Calculated properties

Task: estimate the r2SCAN result for LaAuAg [I4mm].
Answer: DOS within ~0.2 eV of EF 0.499 states/eV per atom and mean carrier speed at the Fermi energy 6.198 10⁵ m/s

Task: estimate the BEEF-vdW result for TaTiNb5Pd [Immm] (+1.2% uniaxial strain along [100]).
Answer: DOS within ~0.2 eV of EF 1.380 states/eV per atom, strain energy 0.979 meV/atom and uniaxial stress (tension positive) 1.403 GPa

Task: estimate the LDA result for Ti6MoFe [I4/mmm].
Answer: DOS within ~0.2 eV of EF 1.409 states/eV per atom

Task: estimate the PBEsol result for Eu2Co3RuSi4 [C222].
Answer: DOS within ~0.2 eV of EF 1.171 states/eV per atom, spin polarization near EF 61.99 % and maximum site-projected spin moment 6.599 Bohr magnetons

Q: What does N12 give for ScGaSi2 [P-3m1]?
A: The DOS within ~0.2 eV of EF is 0.296 states/eV per atom.

Task: estimate the r2SCAN result for IrCo4Ni3 [C2/m].
Answer: DOS within ~0.2 eV of EF 1.040 states/eV per atom, spin polarization near EF -67.38 % and maximum site-projected spin moment 1.980 Bohr magnetons

Q: What does PBEsol+SOC give for TiNi2 [Immm] (on the lattice of VNi2)?
A: The DOS within ~0.2 eV of EF is 0.738 states/eV per atom.

Task: estimate the r2SCAN result for Ba4AlInSn2Bi2 [Pm].
Answer: DOS within ~0.2 eV of EF 0.106 states/eV per atom

Task: estimate the r2SCAN result for FeCo5Al4 [P4/mmm] (at 5 GPa).
Answer: DOS within ~0.2 eV of EF 0.250 states/eV per atom, spin polarization near EF 47.40 % and maximum site-projected spin moment 2.977 Bohr magnetons

Task: estimate the PBEsol result for WAs [P4/nmm] (on the lattice of WSi).
Answer: DOS within ~0.2 eV of EF 0.393 states/eV per atom, mean carrier speed at the Fermi energy 7.055 10⁵ m/s, Voigt-Reuss-Hill Poisson ratio ν_VRH 0.283, polycrystalline P-wave velocity 6.031 km/s, S-wave velocity of the polycrystalline material 3.316 km/s and Debye temperature from elastic wave velocities 457.2 K

Task: estimate the r2SCAN result for Co3PdNi4 [C2/m] (-2% biaxial strain in the (100) plane).
Answer: DOS within ~0.2 eV of EF 0.848 states/eV per atom, spin polarization near EF -69.77 % and maximum site-projected spin moment 1.949 Bohr magnetons

Q: What does PBEsol give for CaNiSi2 [Cmcm]?
A: The DOS within ~0.2 eV of EF is 0.408 states/eV per atom, the Voigt–Reuss–Hill shear modulus is 56.51 GPa, the E_Hill is 143.3 GPa, the Voigt-Reuss-Hill Poisson ratio ν_VRH is 0.268, the polycrystalline P-wave velocity is 6.738 km/s and the S-wave velocity of the polycrystalline material is 3.793 km/s.

Q: What does HSE06 give for Li2RhGa [F-43m] (+2.4% biaxial strain in the (001) plane)?
A: The DOS within ~0.2 eV of EF is 0.269 states/eV per atom, the mean carrier speed at the Fermi energy is 9.393 10⁵ m/s and the average in-plane stress (σxx + σyy)/2 (tensile > 0) is 1.931 GPa.

Task: estimate the PBEsol result for Sr2Si3 [Cmcm] (-2.4% biaxial strain in the (001) plane) (remark: doubtful).
Answer: DOS within ~0.2 eV of EF 0.512 states/eV per atom

Q: What does AM05 give for LaB4C4 [P-6m2] (-1.2% biaxial strain in the (0001) plane)?
A: The DOS within ~0.2 eV of EF is 0.365 states/eV per atom.

Q: What does PBEsol+SOC give for MnRu3Al2 [P4/mmm] (remark: not the ground state)?
A: The DOS within ~0.2 eV of EF is 0.643 states/eV per atom, the maximum site-projected spin moment is 2.461 Bohr magnetons and the magnitude of the largest atomic orbital magnetic moment is 0.026 Bohr magnetons.

Q: What does HISS give for Heusler TiRu2Al [Fm-3m]?
A: The DOS within ~0.2 eV of EF is 0.623 states/eV per atom, the mean carrier speed at the Fermi energy is 4.225 10⁵ m/s, the Voigt–Reuss–Hill shear modulus is 108.0 GPa, the E_Hill is 282.8 GPa, the C11 is 415.3 GPa and the C12 is 162.4 GPa.

Task: estimate the PBEsol result for CoIr2In3 [P-3m1].
Answer: DOS within ~0.2 eV of EF 0.474 states/eV per atom, spin polarization near EF 38.13 %, maximum site-projected spin moment 0.783 Bohr magnetons, magneto-crystalline anisotropy energy per atom (positive values indicate an easy axis) 0.028 meV/atom, magneto-crystalline anisotropy energy (MAE) per volume (positive values favour an easy axis) 0.283 MJ/m³ and orbital magnetic moment of the most magnetic element 0.042 Bohr magnetons

Task: estimate the PBEsol result for TiMo5NiPt [Pmm2] (on the lattice of TiTa5NiPt).
Answer: DOS within ~0.2 eV of EF 1.269 states/eV per atom

Q: What does LDA (VWN) give for Ag2AuIn4 [C2/m]?
A: The DOS within ~0.2 eV of EF is 0.398 states/eV per atom.

Q: What does r2SCAN give for TiRuCN [R3m]?
A: The DOS within ~0.2 eV of EF is 0.596 states/eV per atom and the mean carrier speed at the Fermi energy is 2.717 10⁵ m/s.

Q: What does HISS give for YSi3 [Cmcm] (at 2 GPa)?
A: The DOS within ~0.2 eV of EF is 0.255 states/eV per atom.

Q: What does r2SCAN give for Nb3Ga4 [Immm]?
A: The DOS within ~0.2 eV of EF is 0.420 states/eV per atom.

Task: estimate the mBEEF result for Fe3Ge [Pm-3n].
Answer: DOS within ~0.2 eV of EF 0.401 states/eV per atom, spin polarization near EF -27.17 % and maximum site-projected spin moment 2.695 Bohr magnetons
In the lab, Fe3Ge (Pm-3m) shows an ordered moment of 2.2 μB (for Fe, magnetization and Mossbauer spectroscopy).